When Cu3In4Sn (space group P4mm, No. 99) is calculated with PBE+D3(BJ), the mean atomic volume is 19.4 Å^3/atom.
When Ga2AlAs3 (space group I-4m2, No. 119) is calculated with GGA-PBE, the C33 is 100.6 GPa, the C44 is 50.90 GPa, the VRH Poisson's ratio is 0.235, the empirical Vickers hardness estimate is 6.096 GPa, the longitudinal wave velocity of the polycrystalline aggregate is 5.054 km/s and the transverse wave speed c_T in a polycrystalline solid is 2.973 km/s.
When CaCdSn2 (space group Amm2, No. 38) is calculated with LAK (remark: doubtful: it includes the strain energy of another functional's geometry), the ΔE_f is -0.13 eV atom⁻¹.
We ran GFN1-xTB (tight binding) on In4GaP3As2 (space group R3m, No. 160) (-2.4% biaxial strain in the (0001) plane) and found that its strain-induced change in total energy is 10.07 meV/atom and its avg. in-plane stress (+ = tension) is -2.625 GPa.
When L10 PdFe is calculated with GGA-PBEsol, the net spin moment is 1.62 μB/atom. As measured, PdFe (disordered fcc, Fm-3m) has a saturation moment per atom of 1.5 μB (298 K, atomically disordered).
When tetragonal BaTiO3 (space group P4mm) (+0.5% biaxial strain in the (100) plane) is calculated with PBE0, the computed E_g is 4.07 eV. In the lab, unstrained BaTiO3 (P4mm) shows a band gap of 3.25 eV.
We ran PBE+U on Mn4InO8 (space group P63mc) and found that its mean atomic volume is 11.7 Å^3/atom.
When Sr2HfSnO6 (space group C2/m, No. 12) (at 12 GPa) is calculated with GGA-PBE, the computed direct gap E_g,dir is 4.896 eV.
When KLiTi4O8 (space group F-43m, No. 216) is calculated with r²SCAN, the computed E_g is 0.00 eV.
We ran GGA-PBEsol on YTaO4 (space group P-4m2, No. 115) (at 2 GPa) and found that its mean atomic volume is 11.1 Å^3/atom. Measurements on YTaO4 (P2/c) at ambient pressure find a volume of 12.21 Å³/atom (diffraction).
We ran MACE-MPA-0 (machine-learned potential) on CdZnSn2O6 (space group R3, No. 146) and found that its mean atomic volume is 12.7 Å^3/atom.
When Co3Ir2Si10 (space group C2/m, No. 12) is calculated with MACE-MPA-0 (machine-learned potential), the minimum optical phonon frequency ω_min at the Γ point (imaginary modes negative) is 42.38 cm^-1.
When InGa3Te4 (space group P3m1, No. 156) (+1% uniaxial strain along [1-100]) is calculated with PBE+D3(BJ), the unit-cell edge length a is 4.167 angstrom, the c-axis length is 16.75 angstrom, the calculated density is 5.536 g/cm³, the average nearest-neighbor distance is 2.630 angstrom, the minimum distance from In to its nearest neighbors is 2.615 angstrom and the distance from indium to the furthest atom in its first coordination sphere is 2.824 angstrom.
When AgMn2InTe4 (space group I-42m, No. 121) is calculated with GGA-PBEsol, the net spin moment is 0.00 μB/atom.
When BaSr2Nb3O9 (space group P4/mmm) is calculated with SevenNet-0 (machine-learned potential), the bulk modulus B is 170 GPa.
We ran GGA-PBE on MnFeCo2Ni4 (space group C2/m) (-2.4% uniaxial strain along [001]) and found that its density of electronic states g(E) within roughly 0.2 eV on either side of the Fermi level is 1.008 states/eV per atom, its spin polarisation near the Fermi level is -10.30 % and its maximum local spin moment is 2.790 μB.